1. beta-tin Ge (space group I4_1/amd): PBEsol (remark: without LO-TO splitting) highest zone-center phonon 178 cm⁻¹; vs lab value: Ge (Fd-3m): highest zone-centre phonon = 300 cm⁻¹ (at room temperature, by Raman spectroscopy, on intrinsic Ge)
2. GeHgLi2O4 (space group C222_1): PBEsol bulk modulus 69 GPa